Calculated properties

trigonal Sn$_{6}$STe$_{5}$ (space group P$\bar{3}$m1), at 2 GPa; GGA-PBEsol (remark: without LO-TO splitting); highest zone-center phonon: 192 cm-1
Sn3C2Si3 (space group P3m1); GGA-PBEsol (remark: without LO-TO splitting); highest zone-center phonon: 804 cm-1
α-quartz GeO$_{2}$, +0.8% uniaxial strain along [1-100]; r2SCAN meta-GGA (remark: without LO-TO splitting); highest zone-center phonon: 945 cm-1 [lab value: unstrained GeO2 (P3121): highest zone-centre phonon 960 cm⁻¹ (Raman)]
tetragonal In$_{2}$Al$_{3}$P$_{5}$ (space group I$\bar{4}$m2); GGA-PBEsol (remark: without LO-TO splitting); highest zone-center phonon: 441 cm-1
SrScZn2Ga2 (space group P-3m1), on the lattice of SrYZn2Ga2; PET-OMat-S (machine-learned potential) (remark: without LO-TO splitting); highest zone-center phonon: 186 cm-1
Ga3AlP3Sb (space group R3m); PET-OMat-S (machine-learned potential) (remark: without LO-TO splitting); highest zone-center phonon: 401 cm-1
trigonal MgPbZnSe$_{3}$ (space group P3m1); GGA-PBEsol (remark: without LO-TO splitting); highest zone-center phonon: 282 cm-1
B20 PtAl (space group P213), +3.6% uniaxial strain along [111]; HSE06 hybrid DFT (remark: without LO-TO splitting); highest zone-center phonon: 344 cm-1
Fe6AlGe (space group P4/mmm); r2SCAN meta-GGA (remark: without LO-TO splitting); highest zone-center phonon: 358 cm-1
rhombohedral Ti$_{2}$PtNiGe$_{2}$ (space group R3m); SevenNet-l3i5 (machine-learned potential) (remark: without LO-TO splitting); highest zone-center phonon: 318 cm-1
half-Heusler TiPtGe, at 12 GPa; r2SCAN meta-GGA (remark: without LO-TO splitting); highest zone-center phonon: 280 cm-1
monoclinic Hg$_{2}$Zn$_{2}$Se$_{3}$Te (space group Pm); PET-OMAD-S (machine-learned potential) (remark: without LO-TO splitting); highest zone-center phonon: 207 cm-1
tetragonal Zr$_{2}$NiAs$_{4}$ (space group P$\bar{4}$m2); r2SCAN meta-GGA (remark: without LO-TO splitting); highest zone-center phonon: 301 cm-1
rhombohedral MgLu$_{2}$HfO$_{6}$ (space group R$\bar{3}$); PET-OMAD-S+D3(BJ) (machine-learned potential) (remark: without LO-TO splitting); highest zone-center phonon: 662 cm-1
orthorhombic Sr$_{2}$CdO$_{3}$ (space group Imm2), +1.6% biaxial strain in the (001) plane; HSE06 hybrid DFT (remark: without LO-TO splitting); highest zone-center phonon: 471 cm-1
trigonal Cd$_{4}$Hg$_{2}$STe$_{5}$ (space group P3m1), -2% biaxial strain in the (0001) plane; Stillinger-Weber (force field) (remark: without LO-TO splitting); highest zone-center phonon: 321 cm-1